{"compound": "ZrNi2Si2", "space_group": "I4/mmm", "system": "Al substituting for Ni, 1 in 10", "method": "mBEEF", "DOS near EF (about ±0.4 eV) [states/eV per atom]": 0.449}
{"compound": "CsCdBr2Cl", "space_group": "P4/mmm", "method": "r²SCAN", "V/N [A^3/atom]": 32}
{"compound": "zinc-blende GaN", "space_group": "F-43m", "system": "B substituting for Ga, 1 in 16", "method": "WC", "remark": "doubtful: it includes the strain energy of another functional's geometry", "energy of substitution [eV]": -0.2}
{"compound": "Fe5Pt4Ni7", "space_group": "Pmmm", "method": "vdW-DF2", "remark": "doubtful: it includes the strain energy of another functional's geometry", "ΔEf [eV per atom]": 0.0}
{"compound": "ScIrRuAs2", "space_group": "F222", "method": "rev-vdW-DF2", "remark": "doubtful: it includes the strain energy of another functional's geometry", "mixing energy relative to ScRu2As2 and ScIr2As2 in the I4/mmm structure [meV per atom]": -15.40}
{"compound": "Fe4Ni3", "space_group": "R3m", "system": "(11-20) surface, 6.2 Å film", "method": "LDA", "electron work function [eV]": 4.1}
{"compound": "InGa4P4As", "space_group": "Cm", "method": "LDA", "remark": "doubtful: it includes the strain energy of another functional's geometry", "ΔEf [eV per atom]": -0.3}
{"compound": "Pt2Au", "system": "(0001) film, about 14 Å thick ({111} on the underlying cubic axes), with Pd for the outermost Pt", "method": "GGA-PBEsol", "DOS near EF (about ±0.2 eV) [states/eV per atom]": 1.048}
{"compound": "Ca2MgCu4Si3", "space_group": "P-4m2", "system": "Bi_Si center (4-fold site), 1 in 12", "method": "r2SCAN+SOC", "energy of substitution [eV]": 0.2}
{"compound": "Ta2NbSbO10", "space_group": "Pm", "method": "GGA-PBEsol", "remark": "doubtful", "directionally averaged hole effective mass (harmonic mean) [m_e]": 4.474}
{"compound": "(110)-oriented CdS surface", "space_group": "P42/mnm", "system": "12.5 Å film", "method": "HSE", "electron affinity [eV]": 4.8, "experiment": "CdS (P63mc): electron affinity = 4.8 eV (single crystal, photoemission)"}
{"compound": "(11-20)-oriented LiRuO3 surface", "space_group": "R-3c", "system": "7.6 Å film", "method": "MACE-MPA-0 (machine-learned potential)", "surface energy per unit area [J/m2]": 1.0}
{"compound": "LaRuFeP2", "space_group": "I-4m2", "system": "Zr_La center, 1 in 5", "method": "GGA-PBEsol", "energy of substitution [eV]": 1.2}
{"compound": "AuCu3-type YbTl3", "method": "r2SCAN+rVV10", "DOS near EF (about ±0.2 eV) [states/eV per atom]": 0.492, "Fermi-surface average of vF [10⁵ m/s]": 9.911}
{"compound": "ordered GaTe0.5S0.5", "space_group": "C2/m", "system": "sheet, 2 layers", "method": "HSE06+D3", "ionization energy [eV]": 5.7}
{"compound": "HfCo2Ga5", "space_group": "I4/mmm", "method": "PBEsol+DMFT", "largest screened d-shell local moment in the paramagnetic phase [Bohr magnetons]": 0.198, "largest equal-time local magnetic moment of any d shell [Bohr magnetons]": 1.369, "QP mass enhancement": 1.335}